Al₃NPAs (No. 44), +1% uniaxial strain along [010], other dimensions held
functional: r2SCAN
mean distance to the nearest neighbour: 2.190 Å
shortest distance from N to its first shell of neighbours: 2.026 Å
longest distance from N to its first shell of neighbours: 2.045 Å

B2 RhMn, +2.4% biaxial strain in the (110) plane, other dimensions held
functional: r2SCAN
mean distance to the nearest neighbour: 2.638 Å
shortest distance from Mn to its first shell of neighbours: 2.638 Å
longest distance from Mn to its first shell of neighbours: 2.680 Å

CrCu5 (Cmmm), on the lattice of CrRh5
functional: PBEsol
mean distance to the nearest neighbour: 2.625 Å
mean distance from the Cu site to its 12 nearest neighbours: 2.649 Å

ZnBiTe (Pmn21), on the lattice of NiBiTe
functional: r2SCAN
mean distance to the nearest neighbour: 2.608 Å
mean distance from the Zn site to its 6 nearest neighbours: 2.678 Å

OsZrSi (No. 189), on the lattice of ZrOsGe
functional: r2SCAN
mean distance to the nearest neighbour: 2.621 Å
mean distance from the Si site to its 9 nearest neighbours: 2.683 Å

ferroelectric TaLiO₃, +1.6% biaxial strain in the (10-10) plane, other dimensions held
functional: r2SCAN
mean distance to the nearest neighbour: 1.943 Å
shortest distance from O to its first shell of neighbours: 1.907 Å
longest distance from O to its first shell of neighbours: 2.303 Å

Ga₅InP₅Sb (No. 156), +2.4% biaxial strain in the (0001) plane, other dimensions held
functional: r2SCAN
mean distance to the nearest neighbour: 2.426 Å
shortest distance from In to its first shell of neighbours: 2.529 Å
longest distance from In to its first shell of neighbours: 2.579 Å

TaScB₄ (No. 191), on the lattice of ScVB4
functional: r2SCAN
mean distance to the nearest neighbour: 1.969 Å
mean distance from the Ta site to its 12 nearest neighbours: 2.391 Å

PdVGeSi (No. 31), on the lattice of HfPdGeSi
functional: r2SCAN
mean distance to the nearest neighbour: 2.603 Å
mean distance from the V site to its 10 nearest neighbours: 2.823 Å

Ti₂VSiC₄ (No. 156), on the lattice of TaTi2SiC4
functional: r2SCAN
mean distance to the nearest neighbour: 1.987 Å
mean distance from the V site to its 4 nearest neighbours: 1.992 Å

delta′-NbN (P63/mmc), +1% biaxial strain in the (11-20) plane, other dimensions held
functional: r2SCAN
mean distance to the nearest neighbour: 2.224 Å
shortest distance from N to its first shell of neighbours: 2.224 Å
longest distance from N to its first shell of neighbours: 2.231 Å

ZnPdLa₂As₂O₂ (No. 115), +2.4% biaxial strain in the (110) plane, other dimensions held
functional: r2SCAN
mean distance to the nearest neighbour: 2.482 Å
shortest distance from As to its first shell of neighbours: 2.561 Å
longest distance from As to its first shell of neighbours: 2.561 Å

ScBiO₃ (No. 161), on the lattice of BiGaO3
functional: r2SCAN
mean distance to the nearest neighbour: 2.062 Å
mean distance from the Sc site to its 6 nearest neighbours: 2.043 Å

Mo₂TaN₃ (No. 38), on the lattice of TaNb2N3
functional: PBEsol
mean distance to the nearest neighbour: 2.205 Å
mean distance from the Mo site to its 6 nearest neighbours: 2.220 Å

Y₂La₂Ge₂O (No. 139), on the lattice of La2Y2Sn2O
functional: r2SCAN
mean distance to the nearest neighbour: 2.777 Å
mean distance from the Ge site to its 9 nearest neighbours: 3.320 Å

RuGa3 (P42/mnm)
functional: HSE06
mean distance to the nearest neighbour: 2.446 Å
lattice constant a: 6.462 Å
lattice constant c: 6.708 Å
mean distance from Ru to its 9 nearest neighbours: 2.552 Å
experimental value: a = 6.473, c = 6.706 Å (diffraction)

GeSn2SiO8 (Cmm2), on the lattice of HfSn2SiO8
functional: r2SCAN
mean distance to the nearest neighbour: 1.912 Å
mean distance from the Ge site to its 6 nearest neighbours: 1.962 Å

InB2P2Sb (P3m1), on the lattice of GaB2P2Sb
functional: r2SCAN
mean distance to the nearest neighbour: 2.106 Å
mean distance from the In site to its 4 nearest neighbours: 2.390 Å

Hf₂TiCN₂ (No. 107), on the lattice of TiNb2CN2
functional: r2SCAN
mean distance to the nearest neighbour: 2.145 Å
mean distance from the Hf site to its 6 nearest neighbours: 2.203 Å

CrTi₂Mg (No. 123), on the lattice of MgTi2Mo
functional: r2SCAN
mean distance to the nearest neighbour: 2.760 Å
mean distance from the Cr site to its 8 nearest neighbours: 2.661 Å

Pd₅Co (No. 189), +2.25% biaxial strain in the (10-10) plane, other dimensions held
functional: PBEsol
mean distance to the nearest neighbour: 2.689 Å
shortest distance from Co to its first shell of neighbours: 2.701 Å
longest distance from Co to its first shell of neighbours: 2.765 Å

gamma-GaSe (No. 160), +4.5% shear strain between [11-20] and [1-100]
functional: HSE06+D3
mean distance to the nearest neighbour: 2.443 Å
shortest distance from Se to its first shell of neighbours: 2.442 Å
longest distance from Se to its first shell of neighbours: 2.475 Å

Sr2OS (R-3m), on the lattice of Ba2OS
functional: r2SCAN
mean distance to the nearest neighbour: 2.933 Å
mean distance from the Sr site to its 6 nearest neighbours: 2.988 Å

NiIr₄Si₂ (No. 166), +4.5% biaxial strain in the (0001) plane, other dimensions held
functional: r2SCAN
mean distance to the nearest neighbour: 2.462 Å
shortest distance from Ni to its first shell of neighbours: 2.485 Å
longest distance from Ni to its first shell of neighbours: 2.566 Å

MgS (Pmmn), on the lattice of MgSe
functional: r2SCAN
mean distance to the nearest neighbour: 2.534 Å
mean distance from the S site to its 4 nearest neighbours: 2.553 Å

Mg5Se2Te3 (I-4m2), on the lattice of Mg5S2Te3
functional: r2SCAN
mean distance to the nearest neighbour: 2.640 Å
mean distance from the Se site to its 4 nearest neighbours: 2.555 Å

In2Al2AsBi3 (P3m1), on the lattice of In2Al2AsSb3
functional: r2SCAN
mean distance to the nearest neighbour: 2.636 Å
mean distance from the Bi site to its 4 nearest neighbours: 2.745 Å

ZnCd₃Te₃S (No. 25), +2% uniaxial strain along [001], other dimensions held
functional: HSE06
mean distance to the nearest neighbour: 2.651 Å
shortest distance from S to its first shell of neighbours: 2.523 Å
longest distance from S to its first shell of neighbours: 2.588 Å

GeBiTe3 (R-3), +4.5% uniaxial strain along [1-100], other dimensions held
functional: r²SCAN+D3(BJ)
mean distance to the nearest neighbour: 2.680 Å
shortest distance from Te to its first shell of neighbours: 2.600 Å
longest distance from Te to its first shell of neighbours: 2.609 Å

SrGaN (P4/nmm), -3% uniaxial strain along [100], other dimensions held
functional: r2SCAN
mean distance to the nearest neighbour: 2.102 Å
shortest distance from N to its first shell of neighbours: 1.840 Å
longest distance from N to its first shell of neighbours: 1.840 Å

Ta₂O₅ (No. 65), +3.6% shear strain between [100] and [010]
functional: PBEsol
mean distance to the nearest neighbour: 1.931 Å
shortest distance from Ta to its first shell of neighbours: 1.903 Å
longest distance from Ta to its first shell of neighbours: 2.192 Å

CdNa₂Se₂ (No. 156), on the lattice of Na2CdS2
functional: r2SCAN
mean distance to the nearest neighbour: 2.699 Å
mean distance from the Se site to its 7 nearest neighbours: 2.804 Å